Computed values

## tetragonal Ga2NaZn2 in I4/mmm, #139
optB88-vdW results
density of states within about 0.2 eV of the Fermi level: 0.415 states/eV per atom

## Cd3Hg2S4Se in R3m
r²SCAN results
electron effective mass: 0.06 electron masses

## tetragonal CaHf2O6Pb in P4/mmm, #123
HSE06@PBE results
theoretical smallest direct gap: 4.698 eV

## CsPbBrCl2 in P4/mmm
GGA-PBE results
lattice constant a: 5.721 Å
lattice constant c: 6.035 Å
density: 4.128 g/cm³
mean distance to the nearest neighbour: 3.129 Å

## orthorhombic N3Nb2Ti in Immm, #71
MACE-MPA-0 (machine-learned potential) results
volume: 10 Å³ per atom

## tetragonal Bi2GeTe4 in I-4m2, #119
GGA-PBE results
formation energy: -0.1 eV per atom
observed: Bi2GeTe4 (R-3m): formation enthalpy -149.8 kJ/mol (powder, 298 K, EMF of concentration cells)

## γ-Bi2Pt
SevenNet-l3i5 (machine-learned potential) results
formation energy: -0.2 eV per atom

## 2H-Se2W in P63/mmc, #194
r2SCAN+rVV10 results
shear modulus (Hill average): 37.93 GPa
Young's modulus (Hill average): 91.41 GPa
elastic constant C11: 203.3 GPa
elastic constant C12: 42.47 GPa
elastic constant C13: 10.78 GPa
observed: Se2W (P63/mmc): Young's modulus 258.6 GPa (monolayer)

## orthorhombic CdHgSe3Zn in Imm2, #44, -1.5% uniaxial strain along [100]
GGA-PBEsol results
lattice constant a: 4.125 Å
lattice constant b: 4.193 Å
lattice constant c: 18.17 Å
density: 6.501 g/cm³
mean distance to the nearest neighbour: 2.543 Å
shortest distance from Cd to its first shell of neighbours: 2.614 Å

## orthorhombic Co3Fe5 in Cmm2, #35, at 12 GPa
GGA-PBEsol results
theoretical band gap: 0.0 eV

## orthorhombic GeNiTi in Pnma, #62
PET-OMAD-S (machine-learned potential) results
volume: 13 Å³ per atom

## BiGeSbTe4, atomically thin sheet
GGA-PBE results
remark: without LO-TO splitting
highest zone-center phonon: 177 cm⁻¹